Calculated properties

1. CuNb$_2$Sb$_3$ (space group #115), +0.75% [001] uniaxial strain: r²SCAN+SOC density of states N(E) averaged over approximately E$_F$ ± 0.2 eV 0.554 states/eV per atom, elastic strain energy 0.693 meV/atom, σ (uniaxial, tension positive) 1.374 GPa
2. InGa$_3$PSb$_3$ (space group #38): PBEsol+D3 density of states N(E) averaged over approximately E$_F$ ± 0.2 eV 0.083 states/eV per atom
3. MgPt$_2$Al (space group #123): mBEEF density of states N(E) averaged over approximately E$_F$ ± 0.2 eV 0.254 states/eV per atom, average band velocity magnitude at E$_F$ 7.837 10⁵ m/s
4. LiAl$_2$ (space group #225): DFT-HSE06 density of states N(E) averaged over approximately E$_F$ ± 0.2 eV 0.314 states/eV per atom, average band velocity magnitude at E$_F$ 13.08 10⁵ m/s
5. Au$_4$AgIn (space group #12): r²SCAN+SOC density of states N(E) averaged over approximately E$_F$ ± 0.2 eV 0.303 states/eV per atom
6. CuPd2Sn (space group Fm-3m): r²SCAN-L density of states N(E) averaged over approximately E$_F$ ± 0.2 eV 0.393 states/eV per atom, average band velocity magnitude at E$_F$ 9.006 10⁵ m/s
7. D022 TaPd$_3$ (space group #139): DFT-HSE06 density of states N(E) averaged over approximately E$_F$ ± 0.2 eV 0.269 states/eV per atom, average band velocity magnitude at E$_F$ 6.895 10⁵ m/s
8. WVSi2 (space group P4mm): LAK density of states N(E) averaged over approximately E$_F$ ± 0.2 eV 0.450 states/eV per atom, average band velocity magnitude at E$_F$ 3.947 10⁵ m/s
9. Ta3Mo5 (space group P-4m2): r²SCAN+SOC density of states N(E) averaged over approximately E$_F$ ± 0.2 eV 0.511 states/eV per atom
10. L12 Fe3Pt (space group Pm-3m): r²SCAN+SOC density of states N(E) averaged over approximately E$_F$ ± 0.2 eV 0.967 states/eV per atom, maximum local spin moment 3.055 Bohr magnetons, magnitude of the largest atomic orbital magnetic moment 0.087 Bohr magnetons [observed: ordered moment 2.7 μB (for Fe)]
11. SrMgGa2 (space group R3m): r²SCAN+D3(BJ) density of states N(E) averaged over approximately E$_F$ ± 0.2 eV 0.442 states/eV per atom, average band velocity magnitude at E$_F$ 4.809 10⁵ m/s
12. TiRu$_3$ (space group #194): DFT-r2SCAN density of states N(E) averaged over approximately E$_F$ ± 0.2 eV 1.150 states/eV per atom
13. YSc$_2$S$_3$ (space group #164): MS1 density of states N(E) averaged over approximately E$_F$ ± 0.2 eV 0.491 states/eV per atom
14. VAu$_3$ (space group #129): r²SCAN+SOC density of states N(E) averaged over approximately E$_F$ ± 0.2 eV 0.715 states/eV per atom
15. PdCuZnAl (space group #216): mBEEF density of states N(E) averaged over approximately E$_F$ ± 0.2 eV 0.260 states/eV per atom, average band velocity magnitude at E$_F$ 12.19 10⁵ m/s
16. TaAs (space group R3m): LAK density of states N(E) averaged over approximately E$_F$ ± 0.2 eV 0.436 states/eV per atom, average band velocity magnitude at E$_F$ 3.163 10⁵ m/s
17. WV$_3$C$_4$ (space group #25): DFT (LDA) density of states N(E) averaged over approximately E$_F$ ± 0.2 eV 0.899 states/eV per atom
18. TiRuPdPt (space group #47): DFT-HSE06 density of states N(E) averaged over approximately E$_F$ ± 0.2 eV 0.536 states/eV per atom, average band velocity magnitude at E$_F$ 4.668 10⁵ m/s
19. GaAgTe$_4$ (space group #10), at a pressure of 1 GPa: DFT-HSE06 density of states N(E) averaged over approximately E$_F$ ± 0.2 eV 0.257 states/eV per atom
20. CoPb2 (space group I4/mcm): vdW-DF3-opt1 density of states N(E) averaged over approximately E$_F$ ± 0.2 eV 0.810 states/eV per atom
21. InAuSb$_2$ (space group #115), keeping the InGaSb$_2$ lattice: DFT-r2SCAN density of states N(E) averaged over approximately E$_F$ ± 0.2 eV 0.518 states/eV per atom
22. PbSi$_3$CGe$_3$ (space group #38), (010) in-plane biaxial strain of +0.75%: HSE12s density of states N(E) averaged over approximately E$_F$ ± 0.2 eV 0.214 states/eV per atom, elastic strain energy 0.736 meV/atom, mean in-plane stress σ$_∥$ (positive = tensile) 0.822 GPa
23. MoCu2 (space group I4/mmm), on the lattice of NbCu2: rSCAN density of states N(E) averaged over approximately E$_F$ ± 0.2 eV 0.650 states/eV per atom, average band velocity magnitude at E$_F$ 5.027 10⁵ m/s
24. Mg$_3$Au$_2$Ag$_3$ (space group #189): DFT-HSE06 density of states N(E) averaged over approximately E$_F$ ± 0.2 eV 0.224 states/eV per atom
25. La$_2$AlSi$_2$ (space group #71): r²SCAN+SOC density of states N(E) averaged over approximately E$_F$ ± 0.2 eV 0.665 states/eV per atom
26. Hf2ZnN (space group P63/mmc), at 1.5 GPa: DFT-PBEsol density of states N(E) averaged over approximately E$_F$ ± 0.2 eV 0.404 states/eV per atom
27. TiTa (space group #11): DFT-PBEsol density of states N(E) averaged over approximately E$_F$ ± 0.2 eV 1.449 states/eV per atom, average band velocity magnitude at E$_F$ 2.725 10⁵ m/s, intraband plasma frequency ω$_p$ (isotropic average) 4.929 eV, mean ρ$_0$ × λ over crystal directions 7.574 10⁻¹⁶ Ω m²
28. Zn$_2$Si (space group #225): DFT (LDA) density of states N(E) averaged over approximately E$_F$ ± 0.2 eV 0.218 states/eV per atom, average band velocity magnitude at E$_F$ 10.22 10⁵ m/s
29. CoGa2 (space group P4/mmm), +2% biaxial strain in the (110) plane, other dimensions held: DFT-PBEsol density of states N(E) averaged over approximately E$_F$ ± 0.2 eV 0.565 states/eV per atom, average band velocity magnitude at E$_F$ 5.123 10⁵ m/s, intraband plasma frequency ω$_p$ (isotropic average) 5.669 eV, mean ρ$_0$ × λ over crystal directions 9.408 10⁻¹⁶ Ω m², elastic strain energy 11.50 meV/atom, mean in-plane stress σ$_∥$ (positive = tensile) 6.010 GPa
30. Ag$_2$CdPbS$_2$Se$_2$ (space group #42), +2.4% shear deformation between [100] and [010]: DFT-r2SCAN density of states N(E) averaged over approximately E$_F$ ± 0.2 eV 0.090 states/eV per atom, elastic strain energy 0.297 meV/atom, shear stress 0.147 GPa
31. Ta$_2$NbMo$_3$ (space group #123): DFT-r2SCAN density of states N(E) averaged over approximately E$_F$ ± 0.2 eV 0.627 states/eV per atom, intraband plasma frequency ω$_p$ (isotropic average) 7.774 eV, basal-plane Drude plasma energy ħω_p 7.998 eV, free-carrier plasma energy in the c direction 7.306 eV, mean ρ$_0$ × λ over crystal directions 7.158 10⁻¹⁶ Ω m², in-plane ρ$_0$ × λ (⊥ c) 6.827 10⁻¹⁶ Ω m²
32. Cu3Au-type Pt$_3$Sn, (111) in-plane biaxial strain of +0.5%: rMS-RPBEl density of states N(E) averaged over approximately E$_F$ ± 0.2 eV 0.312 states/eV per atom, average band velocity magnitude at E$_F$ 3.187 10⁵ m/s, elastic strain energy 0.785 meV/atom, mean in-plane stress σ$_∥$ (positive = tensile) 1.630 GPa